At the BEEF-vdW level, HgZn2S2Te (space group Imm2, No. 44) shows an average DOS within approximately ±0.2 eV of the Fermi level of 0.055 states/eV per atom.
When unstrained BN (hexagonal, P63/mmc) is measured, the band gap is 6.4 eV (approximate). At the HSE06 level, h-BN (space group P63/mmc) (+1.2% uniaxial strain along [1-100]) shows a calculated band-gap energy of 5.40 eV.
According to PBEsol, Mg3MnSe2Te2 (space group R3m, No. 160) (remark: not the ground state; without LO-TO splitting) has a highest phonon wavenumber at q = 0 (without LO–TO splitting) of 309 cm⁻¹.
According to rev-vdW-DF2, Rb2TaSBr5 (space group I4mm) has a V/N of 31.7 A^3/atom.
According to PBEsol, CaAgI2Br (space group C2, No. 5) has a hole conductivity effective mass (directional harmonic mean) of 1.190 m0, a G_VRH of 8.54 GPa, a VRH-averaged elastic modulus E of 23.11 GPa, a ν_H of 0.353 and a longitudinal wave speed c_L in a polycrystal of 2.751 km/s.
At the GFN1-xTB (tight binding) level, ordered Sn0.5Si0.5 (space group Amm2, No. 38) shows a V/N of 27.3 A^3/atom.
According to r²SCAN, ordered Mg0.5Zn0.5Se (space group I-42d, No. 122) has a heat of formation of -1.15 eV per atom.
At the PET-OMat-S (machine-learned potential) level, BeAg2GeSe4 (space group I-4) shows a heat of formation of -0.35 eV per atom.
At the PET-OMAD-S+D3(BJ) (machine-learned potential) level, kesterite CZTSe (space group I-4, No. 82) (+3% [110]/[001] shear strain) shows an elastic strain energy of 2.124 meV per atom and a shear stress σ_s of 1.037 GPa.
At the PBEsol level, Na2AgBr3 (space group Immm, No. 71) (with the lattice vectors of Na2AgCl3) (remark: without LO-TO splitting) shows a highest phonon wavenumber at q = 0 (without LO–TO splitting) of 228 cm⁻¹.
According to r2SCAN+rVV10, ordered Sn0.5Ge0.5O2 (space group P-421m, No. 113) has a V/N of 10.6 A^3/atom.
At the r2SCAN+D3(BJ)-ATM level, CsRbLiBi (space group P21/m, No. 11) shows a heat of formation of -0.56 eV per atom.
According to r²SCAN, Ti2Mo2Rh (space group I4/mmm) has a V/N of 15.3 A^3/atom.
According to AM05, silver aluminate (space group I-42d, No. 122) has a relative energy E_rel (reference: P63/mmc structure) of 132.1 meV per atom.
According to PBEsol, Ag4CuAl5 (space group P4/mmm, No. 123) (remark: without LO-TO splitting) has a highest phonon wavenumber at q = 0 (without LO–TO splitting) of 253 cm⁻¹.
At the r2SCAN+SOC level, V2NbRu (space group P4/mmm, No. 123) shows a V/N of 14.3 A^3/atom.
According to vdW-DF2, ZrSiC2 (space group P63mc) (-0.75% biaxial strain in the (0001) plane) has an elastic strain energy of 1.421 meV per atom and a mean in-plane stress σ_∥ (positive = tensile) of -2.115 GPa.
At the HSE06 level, ordered HfGe0.25Sn0.75 (space group P-43m, No. 215) shows an electron band mass of 1.44 m0.
According to rVV10, Bi3AsSe6 (space group R3m) (-1% biaxial strain in the (0001) plane) (remark: without LO-TO splitting) has a highest phonon wavenumber at q = 0 (without LO–TO splitting) of 196 cm⁻¹.
According to PBEsol, NaAg3TiS4 (space group P-43m, No. 215) has a V/N of 23.2 A^3/atom.
Experiment gives SO2 (Aea2) at ambient pressure a volume of 18.45 Å³/atom (143 K, diffraction). At the r2SCAN+D3(BJ)-ATM level, SO2 (space group P212121) (at 8 GPa) shows a V/N of 12.6 A^3/atom.
At the HSE12s level, Co2MnAl (space group P4/mmm) shows an average DOS within approximately ±0.2 eV of the Fermi level of 0.294 states/eV per atom, a spin polarization near E_F of -15.77 % and a maximum site-projected spin moment of 4.308 Bohr magnetons.
According to PBEsol, ordered ScIn0.5Ga0.5O3 (space group P-3m1, No. 164) has a low-frequency dielectric constant of 26.0.
At the r²SCAN level, Na2ZnSiTe4 (space group I-4, No. 82) shows a calculated band-gap energy of 1.99 eV.